DFT (PBE) run on yttrium iron garnet (space group Ia-3d) finished: lattice parameter a = 12.414 Å [experiment: a = 12.38 Å (garnet, 298 K)]
DFT (PBE) run on SnAu2K2S4 (space group P-1) finished: volume = 29 A^3/atom [experiment: volume = 26.85 Å³/atom (diffraction)]
revPBE run on GdNO5H2 (space group P21) (remark: it relaxed far from the starting structure; in its own antiferromagnetic order) finished: magnetization M = 0.0 μB/atom
r2SCANh run on hexagonal La2O2S (space group P-3m1) finished: computed Eg (direct) = 4.29 eV
HSE06 with spin-orbit coupling run on orthorhombic strontium metaplumbate (space group Pnma), with r2SCAN cell and atomic positions finished: computed E_gap = 1.4 eV [experiment: band gap = 1.76 eV (optical)]
rVV10 run on mullite-type Fe4Bi2O9 finished: volume = 14 A^3/atom [experiment: volume = 13.34 Å³/atom (diffraction)]
rVV10 run on cadmium tetraphosphide (space group P21/c) finished: volume = 21 A^3/atom [experiment: volume = 20.67 Å³/atom (diffraction)]
HSE06 hybrid DFT run on NbS2Cl2 (space group C2/m), geometry optimized at the r²SCAN+rVV10 level (remark: it relaxed far from the starting structure) finished: computed Eg (direct) = 2.40 eV